formula & symmetry & theory & result & measured \\
\hline
YOF & I-4m2 & r²SCAN & calculated min. direct gap 4.39 eV & YOF (R-3m): band gap 7.2 eV (powder) \\
AlOF & P-3 & GGA-PBE & calculated min. direct gap 6.16 eV & - \\
Li2MnS2 & Fdd2 & r²SCAN & calculated min. direct gap 3.03 eV & - \\
SnLiTeI & P4/nmm & HSE & calculated min. direct gap 0.59 eV & - \\
Ca2MnO2(OH)3 & P-1 & r²SCAN+U+rVV10 & calculated min. direct gap 1.48 eV & - \\
AlLi2NaF6 & Pc & HSE & calculated min. direct gap 10.52 eV & - \\
AuCsTe2 & P4/mbm & HSE & calculated min. direct gap 1.76 eV & - \\
Cs2MnF5 & P4/mmm & r²SCAN+U+rVV10 & calculated min. direct gap 2.37 eV & - \\
Mg6RbSe6Br & Imm2 & r²SCANh & calculated min. direct gap 3.90 eV; crystallographic density D_x 3.34 g/cc & - \\
AgK2Sb & Cmcm & HSEsol & calculated min. direct gap 1.88 eV; calculated E_g (with SOC) 1.59 eV; crystallographic density D_x 3.81 g/cc; energy relative to competing phases -30 meV atom⁻¹ & - \\
Ni3Li5O8 & Cm & r²SCAN & calculated min. direct gap 0.81 eV & - \\
LiAgAs2S4 & P1 & HSE & calculated min. direct gap 2.19 eV & - \\
Cs4CdP2 & R-3m & HSE & calculated min. direct gap 1.73 eV & - \\
Sc3WO6 & Ia-3 & r²SCAN & calculated min. direct gap 1.13 eV & - \\
ZnW2O6 & P42/mnm & r²SCAN & calculated min. direct gap 1.39 eV & - \\
RuMg2H6 & Fm-3m & HSE & calculated min. direct gap 4.53 eV & - \\
Y2NI2F & Pccm & HSE & calculated min. direct gap 4.01 eV & - \\
Li2RbAsS4 & I-42m & HSE & calculated min. direct gap 2.98 eV & - \\
WTl2O4 & I4/mmm & HSE & calculated min. direct gap 1.52 eV; crystallographic density D_x 8.96 g/cc; energy relative to competing phases 123 meV atom⁻¹ & WTl2O4 (hexagonal): density 7.854 g/cm³ \\
Au3KTe2 & P-3m1 & HSE & calculated min. direct gap 2.11 eV & - \\
HgCaO2 & R-3m & r²SCAN+rVV10 & calculated min. direct gap 3.25 eV & - \\
RhKCs2F6 & Fm-3m & r²SCAN & calculated min. direct gap 2.75 eV & - \\
InLuBaBr6 & P-31c & GGA-PBE & calculated min. direct gap 3.76 eV & - \\
LuOCl & P4/nmm & HSE & calculated min. direct gap 6.54 eV & - \\
orthorhombic perovskite VNaF3 & - & HSE & calculated min. direct gap 3.61 eV & - \\
TaFeMg2O6 & R3 & r²SCAN+U & calculated min. direct gap 3.06 eV & - \\
CuGaSe2 & P-4m2 & r²SCAN & calculated min. direct gap 0.23 eV & CuGaSe2 (I-42d): band gap 1.69 eV (single crystal, listed with 7.7 K photoluminescence data) \\
GaSeBr & P21/c & r²SCAN+rVV10 & calculated min. direct gap 3.00 eV & - \\
TlTaB2O6 & Pmn21 & HSE & calculated min. direct gap 5.09 eV & - \\
Gd2RbAsS2 & P-3m1 & GGA-PBE & calculated min. direct gap 0.91 eV & - \\
Cd2Cs3F7 & I4/mmm & HSE & calculated min. direct gap 6.83 eV & - \\
scheelite-type WPbO4 & I41/a & r²SCANh & calculated min. direct gap 4.51 eV; crystallographic density D_x 8.40 g/cc; energy relative to competing phases -65 meV atom⁻¹ & band gap 4.7 eV (thermoluminescence and photocurrent), density 8.2 g/cm³ (single crystal) \\